Calculated properties

Crystal, Symmetry, System, Method, Remark, Result, measured
titanium aluminide (TiAl), P4/nmm, uniaxially strained by +3% along [110], r²SCAN, doubtful, strain energy per atom 3.137 meV per atom, -
La2GaAlSe6, P4/mmm, -, MACE-MPA-0 (machine-learned potential), -, volume 24 Å³ per atom, -
KNbO3, Pm-3m, -1% biaxial strain in the (001) plane, PBEsol, -, volume 12 Å³ per atom, unstrained KNbO3 (P4mm): volume = 12.98 Å³/atom (diffraction)
ordered GeTe0.25Se0.75, R3m, -, LDA, -, "second-order elastic constant C44 41.67 GPa; Poisson's ratio (Hill) 0.228; polycrystalline longitudinal sound velocity 3.959 km/s; speed of sound (shear waves, polycrystal) 2.352 km/s; Debye temperature (elastic) 273.6 K", -
Li6CSe, P-6m2, -, r²SCAN, -, volume 13 Å³ per atom, -
NaSb, Fd-3m, -, PBE, -, softest optical mode frequency at q = 0 (negative if unstable) -117.7 cm⁻¹, -
cubic perovskite sodium tantalate, -, +3% (001) biaxial strain, LDA, -, calculated density 6.577 g/cm3; nearest-neighbor distance averaged over all atoms 2.148 angstrom; d_min(Na–first shell) 2.806 angstrom; longest Na–neighbour distance in the first coordination sphere 2.859 angstrom; (001) out-of-plane strain -0.833 %, "unstrained NaTaO3 (perovskite type, Pnma): density = 7.119 g/cm³ (X-ray cell volume)"
ordered HgS0.8Te0.2, I-4m2, -, PET-OMat-S (machine-learned potential), -, "second-order elastic constant C44 16.75 GPa; Poisson's ratio (Hill) 0.364; polycrystalline longitudinal sound velocity 2.946 km/s; speed of sound (shear waves, polycrystal) 1.362 km/s; Debye temperature (elastic) 149.0 K", -